First-principles data

PBE run on TmNi10Ge2 (space group P4/nmm) finished: a = 8.220 Å, lattice constant c = 4.746 Å
PBE run on SnSi9 (space group I-4, tetragonal) finished: C13 = 52.60 GPa, C33 = 139.2 GPa, C44 = 67.81 GPa, VRH Poisson's ratio = 0.218, empirically estimated Vickers hardness = 8.523 GPa, longitudinal sound velocity v_l (polycrystalline) = 7.414 km/s
Stillinger-Weber (force field) run on Zn3S2Se (space group Cc, monoclinic) finished: cell volume per atom = 21.0 Å^3/atom
HSE06 run on AgBiCr2O8 (space group I-4), +1.8% shear strain between [100] and [001] finished: theoretical smallest direct gap = 2.276 eV
EAM (force field) run on L10 NiFe (space group P4/mmm, tetragonal), 6 GPa finished: min. optical phonon freq. at Γ (imag. as negative) = 397.7 cm⁻¹
HSE06@PBE run on wurtzite CdSe (space group P63mc), +1.6% biaxial strain in the (0001) plane finished: theoretical smallest direct gap = 1.389 eV [measured: unstrained CdSe (hexagonal, P63mc): band gap = 1.74 eV]
rev-vdW-DF2 run on Sn2SSe (space group Amm2, orthorhombic) finished: average electron effective mass = 0.19 m₀
r2SCAN run on In3GaP4 (space group Cm), -1.5% biaxial strain in the (001) plane finished: theoretical band gap E_g = 0.91 eV [measured: In0.75Ga0.25P (P63mc): band gap = 1.6 eV (nanostructure, 10 K, photoluminescence assigned to band-to-band emission)]
LDA+SOC run on PtIrGeSi (space group Pmn21), +2% uniaxial strain along [010] finished: theoretical band gap E_g = 0.00 eV
WC run on TiSiO4 (space group Cmmm) finished: average electron effective mass = 0.82 m₀
PBE run on Ba3Ti2SnO9 (space group Pmm2, orthorhombic), ε_[100] = +1.6%, uniaxial finished: energy relative to the unstrained structure = 2.034 meV/atom, σ_uniaxial (tensile > 0) = 3.026 GPa
r2SCAN run on TaNbAsP (space group Cm), +2.4% uniaxial strain along [010] finished: cell volume per atom = 16.8 Å^3/atom